{"compound": "RhNaRbCl6", "space_group": "P312, trigonal", "method": "r2SCAN+rVV10", "volume [Å³/atom]": 29.6}
{"compound": "PaKCsF6", "space_group": "P-31c, trigonal", "method": "DFT (r2SCAN)", "volume [Å³/atom]": 25.0}
{"compound": "Na3LiMo2O8·6H2O", "space_group": "R3c, rhombohedral", "measured": "volume = 10.72 Å³/atom (diffraction)", "method": "DFT (r2SCAN)", "volume [Å³/atom]": 10.5}
{"compound": "Pt3Ba", "space_group": "R-3m, rhombohedral", "method": "DFT (r2SCAN)", "volume [Å³/atom]": 24.6}
{"compound": "V2Nb3Si3", "space_group": "P63/mcm, hexagonal", "method": "DFT (r2SCAN)", "volume [Å³/atom]": 14.7}
{"compound": "T′-Pr2CuO4", "space_group": "I4/mmm", "measured": "volume = 13.69 Å³/atom (diffraction)", "method": "r2SCAN+U", "volume [Å³/atom]": 14.1}
{"compound": "SnAuSr", "space_group": "C2/m, monoclinic", "measured": "SnAuSr (Pnma): volume = 25.91 Å³/atom (diffraction)", "method": "DFT (r2SCAN)", "volume [Å³/atom]": 26.6}
{"compound": "K2YPuTe4", "space_group": "P2/m", "method": "r2SCAN+rVV10", "volume [Å³/atom]": 35.8}
{"compound": "Sn2FeTe2F2", "space_group": "P-4m2, tetragonal", "method": "DFT (r2SCAN)", "volume [Å³/atom]": 22.8}
{"compound": "Pd4Ni5Co2", "space_group": "C2/m, monoclinic", "method": "DFT (r2SCAN)", "volume [Å³/atom]": 12.3}
{"compound": "SnTlK", "space_group": "C2/m, monoclinic", "method": "DFT (r2SCAN)", "volume [Å³/atom]": 33.2}
{"compound": "ScSr2P2", "space_group": "Ibam, orthorhombic", "method": "r2SCAN+rVV10", "volume [Å³/atom]": 27.3}
{"compound": "Al2GaGe", "space_group": "R3m, rhombohedral", "method": "DFT (r2SCAN)", "volume [Å³/atom]": 18.9}
{"compound": "PuTlKBr6", "space_group": "P-31c, trigonal", "method": "r2SCAN+rVV10", "volume [Å³/atom]": 37.9}
{"compound": "PtBi2", "space_group": "Pbca", "measured": "PtBi2 (Pa-3): volume = 25.08 Å³/atom (diffraction)", "method": "r2SCAN+rVV10", "volume [Å³/atom]": 25.9}
{"compound": "ordered TiTa0.5Nb0.5", "space_group": "P4/mmm, tetragonal", "method": "DFT (r2SCAN)", "volume [Å³/atom]": 17.7}
{"compound": "ReRaN3", "space_group": "C2/c, monoclinic", "method": "DFT (r2SCAN)", "volume [Å³/atom]": 19.8}
{"compound": "Sn2Au7Ca2", "space_group": "C2/m, monoclinic", "method": "DFT (r2SCAN)", "volume [Å³/atom]": 21.5}
{"compound": "BiTlP2S7", "space_group": "P21/c, monoclinic", "measured": "volume = 24.09 Å³/atom (273 K, diffraction)", "method": "DFT (r2SCAN)", "volume [Å³/atom]": 25.1}
{"compound": "AuFeMn2N", "space_group": "P4/mmm, tetragonal", "method": "DFT (r2SCAN)", "volume [Å³/atom]": 12.5}
{"compound": "Cd2La3As6", "space_group": "C2/m, monoclinic", "measured": "volume = 24.46 Å³/atom (293 K, diffraction)", "method": "DFT (r2SCAN)", "volume [Å³/atom]": 24.9}
{"compound": "Na2HfSi4O11", "space_group": "C2/c", "method": "DFT (r2SCAN)", "volume [Å³/atom]": 13.0}
{"compound": "AlIrNiTa", "space_group": "F-43m, cubic", "method": "DFT (r2SCAN)", "volume [Å³/atom]": 14.3}
{"compound": "Ni4YP2", "space_group": "R-3m, rhombohedral", "method": "DFT (r2SCAN)", "volume [Å³/atom]": 13.2}
{"compound": "PuInO4", "space_group": "Cmmm, orthorhombic", "method": "DFT (r2SCAN)", "volume [Å³/atom]": 13.7}
{"compound": "NpTmO4", "space_group": "R-3m, rhombohedral", "method": "DFT (r2SCAN)", "volume [Å³/atom]": 12.4}
{"compound": "Mg4PdAu5", "space_group": "C2/m", "method": "DFT (r2SCAN)", "volume [Å³/atom]": 17.1}
{"compound": "NpO2(SeO3)", "space_group": "P21/m", "measured": "volume = 15.07 Å³/atom (296 K, diffraction)", "method": "r2SCAN+rVV10", "volume [Å³/atom]": 14.6}
{"compound": "EuZn(OH)4·H2O", "space_group": "P-1, triclinic", "method": "DFT (r2SCAN)", "volume [Å³/atom]": 9.9}
{"compound": "UNa2S3", "space_group": "C2/m, monoclinic", "method": "DFT (r2SCAN)", "volume [Å³/atom]": 23.2}
{"compound": "NiRbFr2F6", "space_group": "I4/mmm, tetragonal", "method": "r2SCAN+U", "volume [Å³/atom]": 19.4}
{"compound": "Au2RhNi", "space_group": "P4mm, tetragonal", "method": "DFT (r2SCAN)", "volume [Å³/atom]": 15.0}